crystal, symmetry, case, theory, remark, result, measured
GeH6K2, "Fm-3m, no. 225", same cell size and shape as K2SiH6, hybrid DFT (HSE06), -, theoretical smallest direct gap 2.444 eV, -
La2ScZn, "P4mm, no. 99", -, N12, -, formation energy per atom -0.1 eV per atom, -
Lu4C3, I-43d, on the lattice of Sc4C3, SevenNet-l3i5 (machine-learned potential), -, lowest ω_opt(Γ) (< 0 if imaginary) 83.52 cm^-1, -
Al2Se4Te, "I4/m, no. 87", -, AK13, -, harmonic average of the effective mass of holes over crystal directions 1.571 m₀, -
CMgN2, "P63/mmc, no. 194", [1-100] axis strained uniaxially by -3.6%, DFT-PBEsol, -, strain-induced change in total energy 6.118 meV per atom; uniaxial stress (tension positive) -4.873 GPa, -
In2Ni, "Fm-3m, no. 225", -, MS2, -, DOS within ~0.2 eV of EF 0.438 states/eV per atom; mean Fermi velocity ⟨vF⟩ 9.811 10⁵ m/s, -
Cu2Bi2O2SSe, P4mm, +2.4% uniaxial strain along [001], rVV10, without LO-TO splitting, highest Γ-point phonon frequency 415 cm^-1, -
InSnF5, Immm, -1.5% biaxial strain in the (001) plane, DFT (r2SCAN), -, lowest ω_opt(Γ) (< 0 if imaginary) -25.69 cm^-1; mean electronic dielectric constant ε∞ 2.638; static refractive index n(0) averaged over directions 1.624, -
Ga2OSc6, "Fm-3m, no. 225", -, rSCAN, -, DOS within ~0.2 eV of EF 1.032 states/eV per atom, -
RhSn, "P63/mmc, no. 194", -, WC, -, DOS within ~0.2 eV of EF 0.378 states/eV per atom; mean Fermi velocity ⟨vF⟩ 7.709 10⁵ m/s, -
B1 OZn, -, [001] axis strained uniaxially by -1%, PET-OMat-S (machine-learned potential), without LO-TO splitting, highest Γ-point phonon frequency 245 cm^-1, "unstrained OZn (P63mc): highest zone-centre phonon = 551.7 cm⁻¹ (single crystal, 10 K, inelastic neutron scattering)"
GaAsO3, R3m, -, r2SCAN+D3(BJ)-ATM, -, lowest ω_opt(Γ) (< 0 if imaginary) 218.1 cm^-1; mean electronic dielectric constant ε∞ 3.840; static refractive index n(0) averaged over directions 1.960; double refraction (ne − no) -0.059, -
chalcopyrite BCuSe2, "I-42d, no. 122", -4.5% biaxial (100) strain at constant perpendicular cell length, revTPSS, -, theoretical energy band gap 1.1 eV, -
CuRhZr4, "Cmmm, no. 65", -, MACE-MPA-0 (machine-learned potential), without LO-TO splitting, highest Γ-point phonon frequency 197 cm^-1, -
BaBr6Ni, "R-3m, no. 166", -, PET-MAD-S 1.6 (machine-learned potential), -, bulk elastic modulus 22 GPa, -
FeKO3, "R3, no. 146", -, M05-2X, -, theoretical smallest direct gap 4.635 eV; largest local spin magnetic moment μ_spin 3.409 Bohr magnetons, -
CuLaS2, "Pmma, no. 51", -, MACE-MPA-0 (machine-learned potential), -, lowest ω_opt(Γ) (< 0 if imaginary) -41.74 cm^-1, -
GeNi10Sn, "C2/m, no. 12", -, DFT (r2SCAN), -, spin polarisation of the electronic states near the Fermi level -52.10 %; maximum phonon frequency at Γ (simulation cell) 294.8 cm^-1; largest local spin magnetic moment μ_spin 0.547 Bohr magnetons, -
AsB2P, "I-42d, no. 122", [110] axis strained uniaxially by -3%, hybrid DFT (HSE06), -, theoretical smallest direct gap 1.738 eV, -
Cd2MgSSe2, "P3m1, no. 156", -, hybrid DFT (HSE06), -, theoretical smallest direct gap 1.780 eV, -
IrV5, "Cmmm, no. 65", -, DFT (r2SCAN), -, lattice constant a 4.299 Å; cell length b 12.51 Å; c lattice constant 2.954 Å; mass density 9.340 g/cc; mean NN distance 2.540 Å, -
fluorite CdF2, Fm-3m, -, GW (G0W0@PBE), -, theoretical energy band gap 5.4 eV, band gap = 8.0 eV (approximate)
S2Sc2Te, "Immm, no. 71", -, DFT (LDA), -, electron effective mass m* 0.68 m₀, -
AsGaIn3P3, "R3m, no. 160", -, HISS, -, theoretical smallest direct gap 1.301 eV, -
AuPdRhZr, "Pmmm, no. 47", [010] axis strained uniaxially by -1.6%, DFT (r2SCAN), -, maximum first-shell bond length around zirconium 2.904 Å; average strain perpendicular to the loading direction 0.590 %, -
O9Pb4Ta2, "P63/m, no. 176", -, DFT (LDA), doubtful: it includes the strain energy of another functional's geometry, formation energy per atom -2.2 eV per atom, -
Cu4RhSc, "F-43m, no. 216", -, DFT-PBEsol, -, lowest ω_opt(Γ) (< 0 if imaginary) 105.2 cm^-1; λe-ph 0.283; 300 K electron mean free path 5.820 nm, -
AsIn3P2, "P-3m1, no. 164", [0001] axis strained uniaxially by -0.5%, DFT-PBEsol, -, ρ(300 K) 29 uOhm cm, -
Al2Ga3N5, "Imm2, no. 44", -, DFT (r2SCAN), -, Hill shear modulus 119.6 GPa; Hill-averaged Young's modulus 299.9 GPa; Poisson's ratio (Voigt–Reuss–Hill average) 0.254; empirically predicted hardness HV 18.06 GPa; vL (polycrystal) 8.492 km s⁻¹, -
O6PbSSr, "P312, no. 149", same cell size and shape as SrGeSO6, DFT (r2SCAN), -, lowest ω_opt(Γ) (< 0 if imaginary) -105.4 cm^-1; mean electronic dielectric constant ε∞ 3.539; static refractive index n(0) averaged over directions 1.881; double refraction (ne − no) -0.169, -
F2IRb, "C2/m, no. 12", -, MN12-SX, -, theoretical energy band gap 3.3 eV, -
chalcopyrite CuInS2, -, -, PET-OMAD-S (machine-learned potential), -, formation energy per atom -0.5 eV per atom, "formation enthalpy = -222 kJ/mol (give or take 0.034, from 902 to 1,110 K, by Knudsen-cell mass spectrometry)"